{"formula": "HfCuGa", "sg": "P-6m2", "xc": "PET-OMat-S (machine-learned potential)", "energy of formation [eV per atom]": -0.39}
{"formula": "BaSrCa₂As₂O", "sg": "I4mm, No. 107", "xc": "r²SCAN", "energy of formation [eV per atom]": -1.98}
{"formula": "TiPt2S3Se3", "sg": "P3m1", "xc": "r²SCAN+rVV10", "remark": "doubtful: it includes the strain energy of another functional's geometry", "energy of formation [eV per atom]": -0.78}
{"formula": "gallium oxide", "sg": "Ia3̄, No. 206", "xc": "SevenNet-l3i5 (machine-learned potential)", "energy of formation [eV per atom]": -1.82, "lab value": "Ga2O3 (C2/m): formation enthalpy = -1089 kJ/mol (298 K, Kubaschewski thermochemical tables)"}
{"formula": "Cd₂Ge₂P₃Sb", "sg": "C2, No. 5", "xc": "MS1", "remark": "doubtful: it includes the strain energy of another functional's geometry", "energy of formation [eV per atom]": -0.04}
{"formula": "Zn₅S₄Te", "sg": "I4̄m2, No. 119", "xc": "r²SCAN", "energy of formation [eV per atom]": -0.87}
{"formula": "HfSn₄S₆Se₄", "sg": "P3m1, No. 156", "xc": "r²SCAN+D3(BJ)", "energy of formation [eV per atom]": -0.75}
{"formula": "Nb3C2", "sg": "R3m", "xc": "HSE", "remark": "doubtful: it includes the strain energy of another functional's geometry", "energy of formation [eV per atom]": -0.62}
{"formula": "CuAu₂In", "sg": "P4/mmm, No. 123", "xc": "PET-OMAD-S (machine-learned potential)", "energy of formation [eV per atom]": -0.08}
{"formula": "CuPt₇Ge₂", "sg": "Cm, No. 8", "xc": "r²SCAN", "energy of formation [eV per atom]": -0.24}
{"formula": "Sc6HfZrCu4", "sg": "I4/mmm", "xc": "SG4", "energy of formation [eV per atom]": -0.15}
{"formula": "Cd₃HgSSe₂Te", "sg": "Cm, No. 8", "xc": "PET-OMat-S (machine-learned potential)", "energy of formation [eV per atom]": -0.47}
{"formula": "Hf₂SnPtSe₈", "sg": "P2/m, No. 10", "xc": "BEEF-vdW", "energy of formation [eV per atom]": -0.76}
{"formula": "In₃BP₃Sb", "sg": "P3m1, No. 156", "xc": "DFT-LDA", "remark": "doubtful: it includes the strain energy of another functional's geometry", "energy of formation [eV per atom]": 0.24}
{"formula": "CuGeAsTe", "sg": "R3m, No. 160", "xc": "GGA-PBEsol", "energy of formation [eV per atom]": 0.00}
{"formula": "WZrGe₂", "sg": "P6̄m2, No. 187", "xc": "HSE", "remark": "doubtful: it includes the strain energy of another functional's geometry", "energy of formation [eV per atom]": -0.12}
{"formula": "HfZr2NbN4", "sg": "P3m1", "xc": "PET-OMat-S (machine-learned potential)", "energy of formation [eV per atom]": -1.59}
{"formula": "RbLiBr₂", "sg": "R3̄m, No. 166", "xc": "GGA-PBEsol", "energy of formation [eV per atom]": -1.70}
{"formula": "NbMoIr₂Al₄", "sg": "P4̄m2, No. 115", "xc": "HSE", "energy of formation [eV per atom]": -0.50}
{"formula": "BaCuZnAs₂", "sg": "I4̄m2, No. 119", "xc": "MS-B86bl", "energy of formation [eV per atom]": -0.58}
{"formula": "In₅As₃SO₂", "sg": "Pmm2, No. 25", "xc": "GGA-PBEsol", "energy of formation [eV per atom]": -0.48}
{"formula": "WC-type zirconium monosulfide", "sg": "P6̄m2, No. 187", "xc": "TM", "energy of formation [eV per atom]": -1.82}
{"formula": "La₃AuGa₂", "sg": "P4/mmm, No. 123", "xc": "HSE", "energy of formation [eV per atom]": -0.67}
{"formula": "HfTiCu₄Al₂", "sg": "P6̄m2, No. 187", "xc": "r²SCAN", "energy of formation [eV per atom]": -0.32}